Simulation summary

Q: What does DFT (LDA) give for omega-phase Zr?
A: The elastic Debye temperature is 297.8 K.
Experimentally, it has a Debye temperature of 306.1 K (polycrystal, from elastic constants, from ultrasonic speeds at about 7-11 GPa).

Q: What does DFT-PBEsol give for ordered Ba0.5Sr0.5Hf0.5Zr0.5O3 in No. 84?
A: The computed smallest direct gap is 3.673 eV.